First-principles data

With RPBE, we obtain for LuRhAl [Pnma, No. 62] (remark: −0.86 eV on another face) an adsorption energy of N by RPBE of -1.16 eV.
Calculations on Y2AgGaO5 [P-6m2, No. 187] with r2SCAN meta-GGA yield a volume of 14.2 Å³ per atom.
Calculations on LiHfPd [I4mm] with r2SCAN meta-GGA yield a volume of 17.8 Å³ per atom.
Calculations on rhombohedral tin telluride with r2SCAN+rVV10 yield a volume of 31.9 Å³ per atom. In experiments on SnTe (Fm-3m), the volume is 31.55 Å³/atom (diffraction).
Calculations on AgTaS3 [Pnma] with r2SCAN meta-GGA yield an energy of formation of -0.78 eV per atom.
Calculations on Cs2SnTe3 [Cmce, No. 64] with r2SCAN+rVV10 yield a mean surface energy of the equilibrium shape of 0.27 J/m², a share of the equilibrium shape on its main form of face of 30 %, a flatness of the equilibrium shape of 1, an elongation of the equilibrium shape of 1.14, a sphericity of the equilibrium shape of 0.93 and a formation energy of a 5 nm particle of -0.784 eV per atom.
With r2SCAN, Reuss's bound at 300 K, we obtain for manganese dioxide (MnO2) [Pbca, No. 61] a Reuss bulk modulus at 300 K by r2SCAN of 208.8 GPa. Experimentally, MnO2 (pyrolusite, P42/mnm) has a bulk modulus of 260 GPa (isothermal).
Calculations on SrHf4N6 [Cmcm, No. 63] with HSE06 hybrid DFT yield a computed least direct gap of 1.35 eV.
Calculations on the (102) surface of Ru2TaSn [I4/mmm] with r2SCAN meta-GGA yield a surface energy of 2.02 J/m².
Calculations on scheelite SrWO4 [I41/a] with r2SCAN+U yield a net moment of 0.00 μB per atom.
With r2SCAN meta-GGA, we obtain for La2Ni2In [Cmmm] a mean surface energy of the equilibrium shape of 0.94 J/m², a share of the equilibrium shape on its main form of face of 30 %, a flatness of the equilibrium shape of 1.03, an elongation of the equilibrium shape of 1.07, a sphericity of the equilibrium shape of 0.94 and a formation energy of a 5 nm particle of -0.279 eV per atom.
Calculations on ZnAl2GeN4 [Pmn21, No. 31] with HSE06 hybrid DFT yield a computed band gap of 4.40 eV.
With G0W0 from r2SCAN (with r2SCAN's spin-orbit coupling added), we obtain for MgZn2In4Al3SnSbN12 [P1] a computed least direct gap by G0W0 with spin-orbit coupling of 2.02 eV.
Calculations on Cd3SnSF6 [R3m] with DD-r2SCANH with spin-orbit coupling yield a computed band gap of 3.54 eV.
Calculations on Ta2WMo2O14 [Pmn21, No. 31] with HSE06 hybrid DFT yield a computed least direct gap of 3.31 eV and a computed band gap with spin-orbit coupling of 2.80 eV.
With r2SCAN meta-GGA, we obtain for the (001) Ca2Lu3GaSi2O12 surface [I41/acd, No. 142] a surface energy of 1.55 J/m².
Calculations on NH4Cu2Mg2Br7 [Pc] with HSE06 hybrid DFT yield a computed band gap of 3.55 eV.
Calculations on Cu5Sc3In2O10 [C2/m] with HSE06 hybrid DFT yield a computed least direct gap of 3.05 eV and a computed band gap with spin-orbit coupling of 2.98 eV.
Calculations on an O dopant on a N site (ON) in ZnIn2GeN4 [I-4, No. 82] with the study of a defect (r2SCAN+rVV10, against HSE06's band edges) yield a defect's formation energy in mid-gap, under the growth that favours it of -0.49 eV.
With r2SCAN meta-GGA, we obtain for PtZnSn [F-43m] a bulk modulus of 122 GPa.
Calculations on In31Sn8SbS32 [R3, No. 146] with HSEsol yield an energy of formation of -0.57 eV per atom.
With r2SCAN meta-GGA, we obtain for Sc3ON2 [C2/m, No. 12] an energy of formation of -2.61 eV per atom.
Calculations on MoGa6Al7Sb6As7S [R3, No. 146] with HSE06 hybrid DFT yield a computed band gap of 0.32 eV.
With r2SCAN meta-GGA, we obtain for ZrTc4Ge2 [R-3m, No. 166] (remark: the magnetic order is undecided) a net moment of 0.20 μB per atom.
Calculations on Li3BiZn2O6 [Fddd, No. 70] with r2SCAN+rVV10 yield a net moment of 0.00 μB per atom.
With r2SCAN meta-GGA, we obtain for Rb3SrIO6 [C2/c, No. 15] a density of 4.47 g/cm³, an energy above competing phases of 25 meV/atom and a cohesive energy of 3.59 eV/atom.
Calculations on Ca3Ga3SbSi2O14 [P321, No. 150] with r2SCAN meta-GGA yield a density of 4.27 g/cm³, an energy above competing phases of -8 meV/atom and a cohesive energy of 5.55 eV/atom.
Calculations on WMnIr2 [P4/mmm] with r2SCAN meta-GGA yield a root-mean-square Fermi velocity of 5.37 10⁵ m/s, a plasma frequency along a of 5.66 eV, a plasma frequency along b of 5.66 eV and a plasma frequency along c of 4.80 eV.
Calculations on Rb12Na5MoBi6 [P-62m, No. 189] with HSE06 hybrid DFT yield a computed band gap of 0.00 eV.
Calculations on the (310) Mo3Ir surface [Pm-3n, No. 223] with r2SCAN meta-GGA yield a work function of 4.40 eV.
With r2SCAN meta-GGA, we obtain for LiV6Cu7 [C2/m, No. 12] a largest atomic moment of 1.41 μB, a magnetisation of 0.00 T, a size of the spin polarisation at Fermi level of 0.00 % and a lead of parallel spins over the best other order of -54 meV per magnetic atom.
Calculations on Ag2Cd7S8 [I-4m2, No. 119] with r2SCAN+rVV10 yield an energy of formation of -0.61 eV per atom.